DFT results

AgCNS (space group C2/c) by LC-ωPBE -> theoretical E_g (direct) 8.885 eV
O2Zr (space group Pnma), at 3 GPa by AM05 -> theoretical E_g (direct) 4.305 eV [measured: O2Zr (monoclinic, P21/c) at ambient pressure: smallest direct gap = 5.3 eV (electron energy loss spectroscopy)]
C10H6I6N2O2 (space group P-1) by GW (G0W0@r²SCAN) -> theoretical E_g (direct) 2.848 eV
Ag2BaMgNb2O8 (space group P-3) by HSE06 -> theoretical E_g (direct) 4.405 eV
Pb4Se4TeZn (space group Cm), on the lattice of Pb4SnSe4Te by HSE06 -> theoretical E_g (direct) 1.238 eV
C7H7ClO4 (space group P-1), +4.5% biaxial strain in the (010) plane by HSE06+D3 -> theoretical E_g (direct) 3.958 eV
Pt2S2Se4Sn (space group P3m1), -1.2% uniaxial strain along [1-100] by TASK (remark: doubtful: the gap is so narrow that the bands may be crossed or inverted) -> theoretical E_g (direct) 1.226 eV
C4H10N2O4 (space group Pccn), -1% biaxial strain in the (010) plane by r²SCAN+D3(BJ) -> theoretical E_g (direct) 5.675 eV
AsKLiTl (space group R3m) by MN12-SX -> theoretical E_g (direct) 1.105 eV
Hf3S5Te (space group P3m1), +3.6% biaxial strain in the (0001) plane by HSE06+D3(BJ) -> theoretical E_g (direct) 0.771 eV
Sc2In2Al3N7 (space group Cm), -2.4% uniaxial strain along [010] by DD-RSH-CAM -> theoretical E_g (direct) 3.916 eV
AsHgSbSr2 (space group Cmc21), -0.5% biaxial strain in the (001) plane by GW (G0W0@r²SCAN) -> theoretical E_g (direct) 0.450 eV
CaPbSnSrTe4 (space group P2/m), +3% uniaxial strain along [010], other dimensions held by r2SCAN -> theoretical E_g (direct) 1.503 eV
Ca4TiN4 (space group P-1), -3% uniaxial strain along [001] by optPBE-vdW -> theoretical E_g (direct) 1.784 eV
O6ThTiZr (space group Cm) by r²SCAN+rVV10 -> theoretical E_g (direct) 3.806 eV
anti-Ruddlesden–Popper Bi2Ca4O by vdW-DF-C09 -> theoretical E_g (direct) 1.144 eV
In2STe2 (space group C2/m) by LDA -> theoretical E_g (direct) 1.183 eV
Sr3SiO (space group Imma) by HSE06 -> theoretical E_g (direct) 0.616 eV [measured: Sr3SiO (Pnma): band gap = 0.84 eV (powder, diffuse reflectance)]
Br2H2Hf2OTe (space group Pm) by GW (G0W0@r²SCAN) -> theoretical E_g (direct) 2.466 eV, median optical transition energy 6.764 eV
LaO6Sr2Ta (space group R-3), on the lattice of Ca2LaTaO6 by DD-r²SCANH -> theoretical E_g (direct) 6.559 eV
PtSSe3Sn (space group Pm) by HISS+SOC -> theoretical E_g (direct) 1.616 eV
GeH4 (space group I-43m) by optB88-vdW -> theoretical E_g (direct) 6.360 eV
K2TlPO4 (space group Imm2) by r2SCAN -> theoretical E_g (direct) 4.244 eV
triclinic Ag2Mo2O7, +2% biaxial strain in the (100) plane by r²SCAN-L -> theoretical E_g (direct) 2.223 eV [measured: unstrained Ag2Mo2O7 (P-1): smallest direct gap = 2.71 eV (diffuse reflectance)]